According to LDA, hexagonal SrHgSi [No. 194] (+1.6% uniaxial strain along [0001]) has a lowest zone-center optical phonon frequency (negative if imaginary) of 41.98 cm^-1.

At the LDA level, monoclinic AgIn2S3I [No. 8] shows a lowest zone-center optical phonon frequency (negative if imaginary) of 21.94 cm^-1.

At the HSE06 level, trigonal SrRuTeO6 [No. 149] (at 10 GPa) shows a net magnetization of 0.22 μB per atom.

At the MACE-MPA-0 (machine-learned potential) level, AuAsTe4 [C2/m] (+0.75% uniaxial strain along [100]) (remark: without LO-TO splitting) shows a maximum zone-center phonon frequency (no LO-TO splitting) of 141 cm^-1.

At the r2SCAN level, tetragonal Ba4LiZn [No. 123] shows a product of resistivity and electron mean free path along the c direction of 44.27 10⁻¹⁶ Ω m².

At the HISS+SOC level, GeSi3 [P3m1] shows a calculated lowest direct bandgap of 1.670 eV.

At the rSCAN level, TaAuAl [I4mm] shows a ΔH_f of -0.25 eV per atom.

At the HSE06 level, trigonal PdAuIn2 [No. 164] (remark: without LO-TO splitting) shows a maximum zone-center phonon frequency (no LO-TO splitting) of 191 cm^-1.

According to PBEsol, rhombohedral MnFe2Ni [No. 166] (remark: doubtful) has a lowest zone-center optical phonon frequency (negative if imaginary) of 111.8 cm^-1.

At the r2SCAN level, tetragonal FePdPt2 [No. 123] shows a volume of 14.6 Å^3/atom.

At the evGW0@r2SCAN level, monoclinic AgBS2 [No. 9] (at 4 GPa) shows a calculated band gap of 1.83 eV.

At the r2SCAN level, LaAuO3 [P21/m] shows a calculated band gap of 2.05 eV.

At the r2SCAN level, tetragonal Zr2ReRh [No. 123] (on the lattice of Zr2FeRh) (remark: without LO-TO splitting) shows a maximum zone-center phonon frequency (no LO-TO splitting) of 280 cm^-1.

According to r2SCAN+D3(BJ), trigonal Hf2PtSe6 [No. 164] (on the lattice of Hf2PtS6) has a density of electronic states g(E) within roughly 0.2 eV on either side of the Fermi level of 0.089 states/eV per atom.

At the PET-OMAD-S (machine-learned potential) level, Pt3Ag [I4/mmm] shows a volume of 15.3 Å^3/atom. In experiments on Pt3Ag (Pm-3m), the volume is 14.83 Å³/atom (diffraction).

At the r2SCAN+D3(BJ) level, trigonal ReWSe3Te [No. 156] shows a ΔH_f of -0.27 eV per atom.

According to optPBE-vdW, rhombohedral YHf2 [No. 166] has a volume of 25.2 Å^3/atom.

According to HSE06, monoclinic Ba5SrO2Se4 [No. 12] has a ΔH_f of -2.27 eV per atom.

At the LDA level, hexagonal CaPt3Al2 [No. 191] shows a volume of 17.1 Å^3/atom.

At the r2SCAN level, CaRuRhP2 [I-4m2] shows a density of electronic states g(E) within roughly 0.2 eV on either side of the Fermi level of 0.357 states/eV per atom, a direction-averaged Drude plasma frequency of 3.896 eV, a free-carrier plasma energy in the ab plane of 3.628 eV, an intraband plasma frequency ω_p (E ∥ c) of 4.382 eV, a direction-averaged resistivity scaling figure of merit (ρ_0λ) of 17.85 10⁻¹⁶ Ω m² and a basal-plane resistivity scaling figure of merit (ρ_0λ) of 19.36 10⁻¹⁶ Ω m².

According to r2SCAN, tetragonal Cu2InGaTe4 [No. 121] (+1.5% biaxial strain in the (001) plane) has a lowest zone-center optical phonon frequency (negative if imaginary) of 51.85 cm^-1.

According to PBEsol, Hf2ZnN [P63/mmc] (at 4.5 GPa) has a density of electronic states g(E) within roughly 0.2 eV on either side of the Fermi level of 0.409 states/eV per atom.

According to r2SCAN, tetragonal LaFe2SiP [No. 107] has a lowest zone-center optical phonon frequency (negative if imaginary) of 141.7 cm^-1.

According to HSE06, monoclinic Lu2O3 has a volume of 13.0 Å^3/atom. Experiment gives Lu2O3 (I213) a volume of 13.94 Å³/atom (diffraction).